Q: What does DFT (PBEsol) give for rhombohedral K₂PbSeSO₈ (space group R3m, No. 160)?
A: The hole mass (harmonic mean over directions) is 2.918 m_e and the highest zone-centre vibration of the computed cell is 1098 cm⁻¹.

Q: What does r2SCANh give for cubic CaSnF₆ (space group Fm3̄m, No. 225) (external pressure of 4 GPa)?
A: The calculated smallest direct gap is 8.073 eV.

Q: What does DFT-LDA give for cubic Ni₂AuPb (space group Fm3̄m, No. 225)?
A: The formation energy is 0.1 eV/atom.

Task: estimate the AM05 result for hexagonal Hf₂ZrVN₄ (space group P6̄m2, No. 187).
Answer: volume 11 Å³/atom

Experimentally, CrSe2 (1H (trigonal prismatic) monolayer, P63/mmc) has a band gap of 0.75 eV (monolayer, film, nanostructure, scanning tunneling spectroscopy).
Task: estimate the r2SCAN+rVV10 result for 1T-CrSe₂.
Answer: calculated band gap 0.0 eV

Q: What does DFT (PBEsol) give for Nb4N5 (space group I4/m) (+0.8% biaxial strain in the (001) plane) (remark: without LO-TO splitting)?
A: The highest zone-center phonon frequency is 651 cm-1.

Task: estimate the PET-OMAD-S+D3(BJ) (machine-learned potential) result for trigonal HfSiC₂ (space group P3m1, No. 156).
Answer: bulk modulus 177 GPa

Q: What does hybrid DFT (HSE06) give for orthorhombic Ca₂NiCu (space group Amm2, No. 38)?
A: The formation energy is -0.1 eV/atom.

Q: What does HSE06+D3 give for GaBr2I (space group C2/m)?
A: The shortest distance from Br to its first shell of neighbours is 2.272 Å and the longest distance from Br to its first shell of neighbours is 2.472 Å.

Task: estimate the r2SCAN+D3(BJ)-ATM result for cubic NaKInGaF₆ (space group F4̄3m, No. 216) (shear strain of +1.5% between the [001] and [110] directions).
Answer: energy relative to the unstrained cell 0.140 meV/atom and shear stress 0.215 GPa

Q: What does DFT-LDA give for monoclinic As₂Te₅ (space group C2/m, No. 12) (remark: without LO-TO splitting)?
A: The highest zone-center phonon frequency is 188 cm-1.

Q: What does DFT (r2SCAN) give for orthorhombic Hg₃Se₂Te (space group Imm2, No. 44)?
A: The lattice constant a is 4.474 Å, the lattice constant b is 13.41 Å, the lattice constant c is 6.292 Å, the density is 7.806 g/cm³ and the mean distance to the nearest neighbour is 2.705 Å.

Task: estimate the DFT (r2SCAN) result for Pb4CdSTe4 (space group R-3m) (remark: without LO-TO splitting).
Answer: highest zone-center phonon frequency 188 cm-1

Task: estimate the DFT (r2SCAN) result for rhombohedral LuInSe₂ (space group R3m, No. 160).
Answer: lowest optical phonon at the zone centre (negative if imaginary) 37.77 cm⁻¹

Task: estimate the DFT (r2SCAN) result for monoclinic TaTi₃Si₄ (space group Pm, No. 6).
Answer: mean distance from the Ta site to its 7 nearest neighbours 2.640 Å

Task: estimate the DFT (PBEsol) result for tetragonal InGaAsP (space group P4̄m2, No. 115).
Answer: lowest optical phonon at the zone centre (negative if imaginary) 48.07 cm⁻¹

Task: estimate the hybrid DFT (HSE06) result for SrNiAuCd (space group R3m).
Answer: volume 24 Å³/atom

Q: What does rigid-ion Morse (force field) give for post-perovskite MgSiO₃ (shear strain of +3.38% between the [010] and [100] directions)?
A: The lowest optical phonon at the zone centre (negative if imaginary) is 140.4 cm⁻¹.

In experiments on ZnTe (F-43m) at ambient pressure, the density is 5.636 g/cm³ (300 K). In experiments on ZnTe (hexagonal high-temperature form, P63mc) at ambient pressure, a = 4.31, c = 7.09 Å (high-temperature form, above 430 C).
Task: estimate the DFT (r2SCAN) result for wurtzite ZnTe (space group P63mc) (at 0.5 GPa).
Answer: lattice constant a 4.299 Å, lattice constant c 7.073 Å, density 5.662 g/cm³, mean distance to the nearest neighbour 2.638 Å, shortest distance from Zn to its first shell of neighbours 2.638 Å and longest distance from Zn to its first shell of neighbours 2.643 Å

Task: estimate the GW (G₀W₀@HSE06) result for monoclinic BeZn₄Se₂Te₃ (space group Cm, No. 8).
Answer: calculated smallest direct gap 2.709 eV

In experiments on Al4C3 (R-3m), a = 3.329, c = 24.933 Å (D7_1) and the density is 2.95 g/cm³ (hexagonal, 298 K).
Task: estimate the DFT (r2SCAN) result for rhombohedral Al4C3 (space group R-3m).
Answer: lattice constant a 3.334 Å, lattice constant c 24.93 Å, density 2.988 g/cm³, mean distance to the nearest neighbour 1.961 Å, shortest distance from C to its first shell of neighbours 1.914 Å and longest distance from C to its first shell of neighbours 2.166 Å

Task: estimate the DFT (PBEsol) result for cubic LiZnN (space group F4̄3m, No. 216) (+1% uniaxial deformation along [111], cell otherwise fixed) (remark: without LO-TO splitting).
Answer: highest zone-center phonon frequency 478 cm-1

Task: estimate the DFT (PBEsol) result for rhombohedral RbIBr₂ (space group R3̄m, No. 166).
Answer: formation energy -1.1 eV/atom

Q: What does r2SCAN+rVV10 give for Cr3Al (space group Fm-3m) (on the lattice of Co3Al) (remark: doubtful)?
A: The density of states within about 0.2 eV of the Fermi level is 0.199 states/eV per atom, the mean Fermi velocity is 2.929 10⁵ m/s, the spin polarisation near the Fermi level is -67.46 % and the largest spin moment on one atom is 2.202 μB.

Task: estimate the DFT (PBEsol) result for orthorhombic PdPtSe₂ (space group Pmmm, No. 47).
Answer: formation energy -0.3 eV/atom

Task: estimate the rVV10 result for trigonal AlSiS₃ (space group P3̄1m, No. 162) (remark: without LO-TO splitting).
Answer: highest zone-center phonon frequency 591 cm-1

Q: What does DFT-LDA give for orthorhombic CuPSe (space group Pnma, No. 62)?
A: The volume is 19 Å³/atom.

Q: What does DFT (r2SCAN) give for BeMg3S2Se2 (space group R3m) (remark: without LO-TO splitting)?
A: The highest zone-center phonon frequency is 584 cm-1.

Q: What does N12-SX give for rhombohedral Ag₃TaS₃Te (space group R3m, No. 160)?
A: The calculated smallest direct gap is 2.987 eV.

Q: What does r2SCAN+D3(BJ)-ATM give for Cu2In (space group Cmcm)?
A: The calculated band gap is 0.0 eV.

Q: What does DFT (PBEsol) give for TlInZnSiTe4 (space group I222)?
A: The volume is 29 Å³/atom.

Q: What does DFT (PBEsol) give for monoclinic CaRu₂S₄O₂ (space group C2, No. 5) (remark: doubtful: the cell and its end members may not have kept one structure)?
A: The energy of mixing from CaRu2O6 and CaRu2S6 in the P-31m structure is 116.8 meV/atom.